crystal  symmetry  system  experimental value  theory  remark  result
hexagonal gadolinia  -  (0001)-oriented surface, 11.7 Å thick film  -  HSE06+D3(BJ)  -  largest spin moment on one atom 6.849 μB
chromatite (calcium chromate)  -  -  formation enthalpy -337.1 kcal/mol  PBE  -  formation energy -2.4 eV/atom
zinc-blende cadmium sulphide  -  (1 1 0)-oriented surface, 10.3 Å thick film  -  r²SCAN  -  mean distance to the nearest neighbour 2.502 Å; distance between the film's outermost nuclei 8.614 Å; shortest distance between two atoms 2.464 Å
Pb3SnTeSSe2  -  2D form  -  WC  doubtful  electron affinity 3.3 eV
MgPbO2  P4/nmm, #129  (1 0 0)-oriented surface, 6.4 Å thick film  -  PBE  -  mean distance to the nearest neighbour 2.073 Å; distance between the film's outermost nuclei 5.621 Å; shortest distance between two atoms 1.893 Å
ordered GaSe0.5S0.5  Pmn21, #31  -  -  r²SCAN  -  calculated band gap 1.9 eV
Al3PAs2  P3m1, #156  Ge-for-P substitution, 1 of 4 replaced  -  LDA  doubtful  net spin moment of the cell 0.000 μB; largest spin moment on one atom 0.000 μB
ordered BaZr0.5Ti0.5O3  Fm-3m, #225  -  BaZr0.5Ti0.5O3 (alloy, Pm-3m): band gap 3.3 eV (diffuse reflectance)  PBEsol  -  calculated band gap 2.3 eV
SnPbO2  R3m, #160  -  -  HSE06@PBE  -  calculated band gap 1.7 eV
Zr2NiZnAl2  C2/m  (010) surface, 5.7 Å film  -  PBEsol  -  work function 4.2 eV
ordered InSb0.25As0.75  Cm, #8  -  -  PET-MAD-S 1.6 (machine-learned potential)  -  formation energy -0.3 eV/atom
PbAu2BaO4  C2/m, #12  (0 1 0)-oriented surface, 9.5 Å thick film  -  PBE  -  surface energy 0.3 J/m2
Al5GaSb6  Cm, #8  Te-for-Sb substitution (site 2 of 6), x_Te = 5.56%  -  PBEsol  -  calculated widest gap near the Fermi level 0.818 eV; calculated gap between filled and empty levels 0.000 eV
trigonal LN  -  (11-20)-oriented surface, 7.6 Å thick film  -  PBE  doubtful: it includes the strain energy of another functional's geometry  surface energy 1.0 J/m2
In4Ga2P3As3  Cm  -  -  HSE06  -  calculated band gap 1.2 eV
HfTaNbC3  Imm2  neutral Nb vacancy, 30-atom cell  -  rev-vdW-DF2  -  density of states within about 0.4 eV of the Fermi level 0.258 states/eV per atom
CdK2Se2O6  R-3m, #166  -  band gap 4.77 eV (powder, UV-vis diffuse reflectance)  r²SCAN  -  calculated widest gap near the Fermi level 4.431 eV; calculated gap between filled and empty levels 4.431 eV
Al4CuRu  P4/mmm, #123  neutral Ru antisite on the Cu site, pure-element reservoirs, 24-atom supercell  -  PBEsol  -  formation energy -1.5 eV
NbVO5  Cc  neutral V vacancy, 28-atom cell, from the pure elements  -  PBEsol  -  formation energy 15.4 eV
tetragonal LaOCl  P4/nmm  -  -  PBEsol  -  calculated widest gap near the Fermi level 4.010 eV; calculated gap between filled and empty levels 4.010 eV
VTi4CN4  R3m, #160  -  -  PBEsol  -  density of states within about 0.4 eV of the Fermi level 0.457 states/eV per atom
InGaAl2O6  Cm  neutral Al vacancy (4-fold site), 30-atom cell  -  PBE  -  net spin moment of the cell 3 μB; largest spin moment on one atom 0.583 μB
Ni (nickel)  I4/mmm, #139  neutral B interstitial, +1.5% biaxial strain in the (001) plane, 27-atom supercell  -  PBE  -  largest shift of a host atom 0.143 Å
ordered Hf0.5Zr0.5GeO4  I-4m2, #119  In-for-Ge substitution (site 1 of 2), 1 of 6 replaced  -  PBEsol  -  substitution energy 4.2 eV